HSEsol+SOC gives W5Mo3 [P4/mmm] a computed bandgap of 0.00 eV. r2SCAN gives Ti$_3$Sn [No. 139] a cell volume per atom of 17.9 Å^3/atom. vdW-DF-cx gives AgCu [No. 221] (in the PdCu lattice) (remark: doubtful) a mean Fermi velocity ⟨v$_F$⟩ of 11.34 10⁵ m/s. GLLB-SC gives Pb$_2$CdI$_6$ [No. 162] (-1.5% biaxial strain parallel to (0001)) a computed bandgap of 3.51 eV. DD-RSH-CAM predicts that Ba2Nb2O7 [C2/m] (-3% uniaxial strain along [010]) has a computed minimum vertical band gap of 7.692 eV. r²SCAN+rVV10 gives La$_2$Ni$_2$Zn [No. 71] a computed bandgap of 0.00 eV. PBEsol gives BaSrZn$_2$SiGe [No. 156] a formation energy of -0.48 eV per atom. RPA@r²SCAN predicts that TiNbMoP3 [R3] has a formation energy of -0.97 eV per atom. HSE06 gives beta-molybdenum diboride [No. 166] a lowest optical-branch frequency at the BZ center (negative for an imaginary mode) of 199.7 1/cm. r2SCAN gives half-Heusler LuPtBi a crystal density of 13.21 g/cc, a mean distance to the closest neighbouring atom of 2.870 Å, an a-axis length of 6.628 Å and an avg. NN distance at the Lu site (4 neighbors) of 2.870 Å. In experiments on it, a = 6.578 Å (single crystal, X-ray diffraction). optB86b-vdW gives MgLaLuSiO$_6$ [No. 146] a computed minimum vertical band gap of 5.016 eV. r2SCAN predicts that NaGaTe2 [P-3m1] has a cell volume per atom of 27.5 Å^3/atom.